DFT results

formula	symmetry	system	method	volume per atom [Å³ per atom]	experiment
hcp Cu	P6_3/mmc	+4.5% biaxial strain in the (0001) plane	ADP (force field)	12.4	unstrained Cu (Fm-3m): volume = 11.83 Å³/atom (diffraction)